First-principles data

When Cd4PbS3Se2 in Imm2 is calculated with PET-OMat-S+D3(BJ) (machine-learned potential), the volume is 28.5 Å^3/atom.

We ran r2SCAN+D3(BJ) on Cl3Si in R-3 and found that its volume is 28.8 Å^3/atom.

When SrCa3Au4As4 in C2/m is calculated with SevenNet-l3i5 (machine-learned potential), the volume is 23.7 Å^3/atom.

We ran DFT-LDA on Al2MgO4 spinel in Fd-3m (-1% uniaxial deformation along [110]) and found that its volume is 9.2 Å^3/atom. In experiments on unstrained Al2MgO4 (Fd-3m), the volume is 9.42 Å³/atom (diffraction).

When Ga2Ge2Sr in P-3m1 is calculated with HSE12, the volume is 23.3 Å^3/atom.

When Ge2Si5Sn in I-42m is calculated with GFN1-xTB (tight binding), the volume is 23.6 Å^3/atom.

We ran CAM-B3LYP on MgPb2S3 in Immm and found that its volume is 24.2 Å^3/atom.

When NbMo2Al9 in Fmmm is calculated with rev-vdW-DF2, the volume is 15.3 Å^3/atom.

When PdGe in P213 (at 10 GPa) is calculated with vdW-DF3-opt2, the volume is 14.9 Å^3/atom. Measurements on PdGe (Pnma) at ambient pressure find a volume of 15.75 Å³/atom (diffraction).

When MgPbSe2 in P-3m1 is calculated with CAM-B3LYP, the volume is 25.3 Å^3/atom.

When Mg2P2Zn in P3m1 is calculated with GGA-PBEsol, the volume is 18.0 Å^3/atom.

We ran BEEF-vdW on CuGeSr in P63/mmc and found that its volume is 24.4 Å^3/atom.